Cl2O11Ti3W2 [P1] by r2SCAN+rVV10 => formation energy -2.6 eV atom⁻¹
ScRuP [P-62m] by r²SCAN => shear elastic modulus 109 GPa, modulus of elasticity 275 GPa
BrI2Rh [C2/m] by r2SCAN+rVV10 => calculated isolated monolayer bandgap 1.50 eV
Cl2HoO2Sc [Pmmn] by r2SCAN+rVV10 => incompressibility 44 GPa
CGaTa2 (01-15) surface [R3m] by r²SCAN => surface energy per unit area 2.2 J/m2
strontium orthovanadate (Sr3V2O8) [R-3m] by r2SCAN+D3 => atomic volume 14 Å^3/atom [measured: volume 14.10 Å³/atom (diffraction)]
pyrophyllite (AlHO6Si2) [P-1] by HSE06 => calculated bandgap energy 7.6 eV
CuF4H2 [P2_1/c] by constrained RPA (on PBEsol's bands without spin) => on-site Coulomb repulsion U in the frontier d bands from constrained RPA 4.0 eV, cRPA U/W ratio of the frontier d bands 3.50, ratio of the intersite electron-transfer energy cost to the hopping-induced orbital broadening 3.32
NaO6OsRa2 [Fm-3m] by r²SCAN => O2 release energy 5.40 eV per molecule, weight fraction released as O2 in the first step 7.4 %
BeOs [Pm-3m] by r²SCAN => net spin moment 0.0 Bohr magnetons per atom
Ag2InMg [Fm-3m] by r²SCAN => formation energy -0.2 eV atom⁻¹
Pd2SnTh2 [Cmmm] by r²SCAN => decomposition energy ΔEd (compound minus competing phases) 46 meV per atom, total DOS at the Fermi energy 0.70 per eV per atom